DyAgCu4 [F-43m] (-1% biaxial strain in the (111) plane) was studied in DFT (PBEsol), where its lattice constant a equals 7.007 Å, its density equals 10.13 g/cm³, its mean distance to the nearest neighbour equals 2.597 Å, its shortest distance from Ag to its first shell of neighbours equals 2.888 Å, its longest distance from Ag to its first shell of neighbours equals 3.064 Å and its strain normal to the (111) plane equals 1.007 %. As measured, unstrained DyAgCu4 (AuBe5 type, F-43m) has a = 7.112 Å (powder, X-ray diffraction).
Within DFT (r2SCAN), RhBa3C3N3 [No. 176] (at 2 GPa) is found to have a lattice constant a of 9.161 Å, a lattice constant c of 5.742 Å, a density of 4.718 g/cm³, a mean distance to the nearest neighbour of 1.742 Å, a shortest distance from C to its first shell of neighbours of 1.230 Å and a longest distance from C to its first shell of neighbours of 1.230 Å. As measured, RhBa3C3N3 (P63/m) at ambient pressure has a = 9.233, c = 5.816 Å (293 K, synchrotron powder diffraction).
Within rev-vdW-DF2, Se [C2/c] (at 4 GPa) is found to have a lattice constant a of 13.37 Å, a lattice constant b of 10.31 Å, a lattice constant c of 8.016 Å, a density of 5.405 g/cm³, a mean distance to the nearest neighbour of 2.392 Å and a shortest distance from Se to its first shell of neighbours of 2.367 Å. Measurements on Se (α, blue, hexagonal, P3121) at ambient pressure find a density of 4.79 g/cm³ (293 K).
In3Ag4 [No. 139] (at 20 GPa) was studied in DFT (r2SCAN), where its lattice constant a equals 3.430 Å, its lattice constant c equals 20.15 Å, its density equals 10.87 g/cm³, its mean distance to the nearest neighbour equals 2.787 Å, its shortest distance from In to its first shell of neighbours equals 2.778 Å and its longest distance from In to its first shell of neighbours equals 3.028 Å.
Within DFT (PBEsol), Ni2Co2Fe3Mn [No. 38] (at 15 GPa) is found to have a lattice constant a of 2.400 Å, a lattice constant b of 9.600 Å, a lattice constant c of 6.850 Å, a density of 9.633 g/cm³ and a mean distance to the nearest neighbour of 2.372 Å.
HfBaSe3 [No. 38] was studied in DFT (r2SCAN), where its lattice constant a equals 5.211 Å, its lattice constant b equals 7.375 Å, its lattice constant c equals 7.379 Å, its density equals 6.474 g/cm³ and its mean distance to the nearest neighbour equals 2.787 Å.
Within DFT (r2SCAN), Ru2PtNiBa2Ge4 [No. 115] (+0.75% biaxial strain in the (001) plane) is found to have a lattice constant a of 4.162 Å, a lattice constant c of 12.34 Å, a density of 7.933 g/cm³, a mean distance to the nearest neighbour of 2.634 Å, a shortest distance from Pt to its first shell of neighbours of 2.457 Å and a longest distance from Pt to its first shell of neighbours of 2.457 Å.
Within hybrid DFT (HSE06), GaIrTiMg [No. 216] is found to have a lattice constant a of 6.190 Å, a density of 9.357 g/cm³ and a mean distance to the nearest neighbour of 2.680 Å.
Within HSE06+D3, SnSr2I6 [No. 166] is found to have a lattice constant a of 4.710 Å, a lattice constant c of 64.41 Å, a density of 4.249 g/cm³, a mean distance to the nearest neighbour of 3.258 Å, a shortest distance from I to its first shell of neighbours of 3.221 Å and a longest distance from I to its first shell of neighbours of 3.276 Å.
Within HSE06+D3, CF4 phase II is found to have a lattice constant a of 8.515 Å, a lattice constant b of 4.311 Å, a lattice constant c of 8.393 Å, a density of 2.178 g/cm³, a mean distance to the nearest neighbour of 1.326 Å and a β of the conventional cell of 119.4 °. Experimentally, it has a = 8.435, b = 4.32, c = 8.48 Å (diffraction, on the paper's own axes).
Within DFT (r2SCAN), Cd6SrAs2 [No. 123] (at 3 GPa) is found to have a lattice constant a of 4.285 Å, a lattice constant c of 10.87 Å, a density of 7.586 g/cm³, a mean distance to the nearest neighbour of 2.917 Å and a mean distance from the Cd site to its first shell of neighbours of 3.022 Å.
Within r²SCAN+D3(BJ), C36H22Br3N10 [No. 2] (at 0.5 GPa) (remark: doubtful: two programs disagree under rVV10) is found to have a lattice constant a of 7.047 Å and a change in volume of -4.519 %. When C36H22Br3N10 (P-1) is measured, a = 7.238 Å (single crystal, 293 K, single-crystal X-ray diffraction, on the paper's own axes).
trippkeite CuAs2O4 (+1.5% biaxial strain in the (110) plane) was studied in r²SCAN+D3(BJ), where its lattice constant a equals 8.581 Å, its lattice constant c equals 5.617 Å, its density equals 4.456 g/cm³, its mean distance to the nearest neighbour equals 1.814 Å, its shortest distance from As to its first shell of neighbours equals 1.770 Å and its longest distance from As to its first shell of neighbours equals 1.834 Å. Experiment gives unstrained CuAs2O4 (trippkeite, P42/mbc) a = 8.59, c = 5.57 Å (single crystal, X-ray diffraction) and a density of 4.49 g/cm³ (single crystal).
Within DFT (r2SCAN), InPd2La2 [No. 127] is found to have a lattice constant a of 7.931 Å, a lattice constant c of 3.955 Å, a density of 8.082 g/cm³ and a mean distance to the nearest neighbour of 2.951 Å.
1T-NbS2 [No. 164] (-1% uniaxial strain along [11-20]) was studied in r²SCAN+D3(BJ), where its lattice constant a equals 3.363 Å, its lattice constant c equals 5.874 Å, its density equals 4.560 g/cm³, its mean distance to the nearest neighbour equals 2.467 Å, its shortest distance from S to its first shell of neighbours equals 2.467 Å and its longest distance from S to its first shell of neighbours equals 2.471 Å. Experimentally, NbS2 (P-3m1) has a = 3.42, c = 5.938 Å (film, 293 K, synchrotron powder XRD). Experimentally, unstrained NbS2 (rhombohedral, R3m) has a density of 4.4 g/cm³ (298 K).
Within r²SCAN+D3(BJ), C7H13Cl2N [P212121] (at 0.5 GPa) is found to have a lattice constant a of 7.879 Å, a lattice constant b of 9.283 Å, a lattice constant c of 11.13 Å, a density of 1.486 g/cm³, a mean distance to the nearest neighbour of 1.154 Å and a shortest distance from N to its first shell of neighbours of 1.060 Å. In experiments on C7H13Cl2N (P212121), a = 8.312, b = 9.493, c = 11.608 Å (293 K, diffraction, on the paper's own axes).
Within DFT (PBEsol), Ni5Co4Fe3 [No. 123] is found to have a lattice constant a of 3.490 Å, a lattice constant c of 10.51 Å, a density of 9.041 g/cm³ and a mean distance to the nearest neighbour of 2.463 Å.
Pt2TiSe3Te3 [No. 157] (+1.2% biaxial strain in the (0001) plane) was studied in r²SCAN+D3(BJ), where its lattice constant a equals 6.623 Å, its lattice constant c equals 5.843 Å, its density equals 7.914 g/cm³, its mean distance to the nearest neighbour equals 2.572 Å, its shortest distance from Te to its first shell of neighbours equals 2.656 Å and its longest distance from Te to its first shell of neighbours equals 2.836 Å.
VRb2Br5 [No. 107] (-0.8% uniaxial strain along [001]) was studied in DFT (r2SCAN), where its lattice constant a equals 7.884 Å, its lattice constant c equals 9.398 Å, its density equals 3.532 g/cm³, its mean distance to the nearest neighbour equals 2.755 Å, its shortest distance from V to its first shell of neighbours equals 2.345 Å and its longest distance from V to its first shell of neighbours equals 2.519 Å.
Within HSE06+D3, C4H9N [No. 14] is found to have a lattice constant a of 8.531 Å, a lattice constant b of 5.152 Å, a lattice constant c of 10.48 Å, a density of 1.100 g/cm³, a mean distance to the nearest neighbour of 1.082 Å and a β of the conventional cell of 111.1 °. Measurements on it find a = 8.661, b = 5.208, c = 10.672 Å (single crystal, 135 K, single-crystal X-ray diffraction, on the paper's own axes).
AgCrZr2 [No. 123] (+2% biaxial strain in the (001) plane) was studied in DFT (r2SCAN), where its lattice constant a equals 3.288 Å, its lattice constant c equals 6.912 Å, its density equals 7.608 g/cm³, its mean distance to the nearest neighbour equals 2.839 Å, its shortest distance from Cr to its first shell of neighbours equals 2.776 Å and its longest distance from Cr to its first shell of neighbours equals 2.776 Å.
Within DFT (r2SCAN), CuYSi [No. 129] (at 1.5 GPa) is found to have a lattice constant a of 4.066 Å, a lattice constant c of 6.557 Å, a density of 5.531 g/cm³, a mean distance to the nearest neighbour of 2.628 Å, a shortest distance from Si to its first shell of neighbours of 2.488 Å and a longest distance from Si to its first shell of neighbours of 2.488 Å.
Pt2Mo [No. 71] (+2% biaxial strain in the (010) plane) was studied in DFT (r2SCAN), where its lattice constant a equals 2.812 Å, its lattice constant b equals 3.877 Å, its lattice constant c equals 8.473 Å, its density equals 17.48 g/cm³, its mean distance to the nearest neighbour equals 2.754 Å and its shortest distance from Mo to its first shell of neighbours equals 2.761 Å. When Pt2Mo (Immm) is measured, a = 2.748, b = 3.915, c = 8.238 Å (diffraction, on the paper's own axes).
Within DFT (r2SCAN), CuPdZr2 [No. 123] (+2% uniaxial strain along [110]) is found to have a lattice constant a of 3.366 Å, a lattice constant c of 6.347 Å, a density of 8.141 g/cm³, a mean distance to the nearest neighbour of 2.828 Å, a shortest distance from Pd to its first shell of neighbours of 2.866 Å and a longest distance from Pd to its first shell of neighbours of 3.366 Å.